[PET-OMat-S (machine-learned potential)] LaLuAl2O6 (Fm-3m, no. 225): volume = 11 Å³/atom
[GGA-PBE] Ta2Nb3C2N3 (Amm2, no. 38), -1% biaxial strain in the (001) plane: volume = 11 Å³/atom
[MACE-MPA-0 (machine-learned potential)] NaAgI2O6 (Pc) (remark: doubtful: it relaxed to a cell whose proportions differ from the given one's by over 8%): volume = 19 Å³/atom
[GGA-PBEsol] Pb3Hf2SnO9 (Pm, no. 6) (remark: doubtful: it relaxed to a cell whose proportions differ from the given one's by over 8%): volume = 14 Å³/atom
[GGA-PBEsol] RuTeSe (Pmn21): volume = 20 Å³/atom
[GGA-PBE] Ni2Ge3 (P-3m1): volume = 15 Å³/atom
[optB88-vdW] WMoN2 (P-3m1, no. 164), -1% uniaxial strain along [0001]: volume = 10 Å³/atom
[GGA-PBEsol] InGa2N2As (P3m1), -1% biaxial strain in the (11-20) plane: volume = 16 Å³/atom
[LDA] 1T-SnSe2, -1% biaxial strain in the (0001) plane: volume = 25 Å³/atom; vs expt.: unstrained SnSe2 (P-3m1): volume 25.64 Å³/atom (diffraction)
[PET-OMat-S (machine-learned potential)] PdNi3Si4 (Pm, no. 6), -3% biaxial strain in the (001) plane: volume = 13 Å³/atom
[r²SCAN] Ge8S3Se2Te3 (C2/m, no. 12), at 4.5 GPa: volume = 21 Å³/atom
[LDA] L10 NiFe (P4/mmm), +1% uniaxial strain along [001]: volume = 10 Å³/atom; vs expt.: unstrained NiFe (P4/mmm): volume 11.49 Å³/atom (diffraction)
[r²SCAN] Zr10AlPb6Sn (P-31m, no. 162), +0.75% uniaxial strain along [11-20]: volume = 23 Å³/atom
[PET-MAD-S 1.6 (machine-learned potential)] Mg5S2Se2Te (I4mm, no. 107): volume = 21 Å³/atom
[GGA-PBE] Fe2CoPdNi4 (C2/m, no. 12), +1.5% uniaxial strain along [010]: volume = 12 Å³/atom
[GGA-PBEsol] Zn2SSe (P3m1, no. 156), +0.8% biaxial strain in the (0001) plane: volume = 21 Å³/atom
[GGA-PBE] Pt4Ge3Si3 (P-6m2), +1% uniaxial strain along [11-20]: volume = 17 Å³/atom
[PET-OMAD-S (machine-learned potential)] InGaAsSb (Pmm2, no. 25): volume = 28 Å³/atom
[rev-vdW-DF2] Ge2SbGaTe5 (P3m1, no. 156), +1.5% biaxial strain in the (0001) plane: volume = 29 Å³/atom
[GGA-PBEsol] BaSrTiSnO6 (Pmmm, no. 47): volume = 13 Å³/atom
[r²SCAN] TiRuIrAl (P4mm, no. 99), +1% uniaxial strain along [110]: volume = 14 Å³/atom
[SevenNet-0 (machine-learned potential)] Ba2SrTi3O9 (Amm2, no. 38): volume = 13 Å³/atom
[GGA-PBEsol] WMoRu6 (P-6m2, no. 187): volume = 14 Å³/atom
[LDA] Hf4TiWSi2O16 (P-4m2, no. 115): volume = 11 Å³/atom
[GGA-PBEsol] Si2CN4 (Aea2, no. 41), -2.4% biaxial strain in the (001) plane: volume = 13 Å³/atom
[GFN1-xTB (tight binding)] zinc-blende InP (F-43m), -1% uniaxial strain along [111]: volume = 27 Å³/atom; vs expt.: unstrained InP (F-43m): volume 25.41 Å³/atom (diffraction)
[PET-OMat-S (machine-learned potential)] RbNaLi2Cl6 (P4/mmm, no. 123), at 4.5 GPa: volume = 21 Å³/atom
[rev-vdW-DF2] ZrSn2S6 (P-3m1, no. 164): volume = 23 Å³/atom
[LDA] TiMoCN (Cm), -3.6% biaxial strain in the (001) plane: volume = 10 Å³/atom
[PBE+U] Ba3LuCrO6 (R-3c, no. 167): volume = 16 Å³/atom
[GGA-PBEsol] BaZrAl8 (C2/m, no. 12), +3.6% uniaxial strain along [010]: volume = 21 Å³/atom
[GGA-PBE] Mo2AlCu (Pmm2, no. 25), at 8 GPa: volume = 14 Å³/atom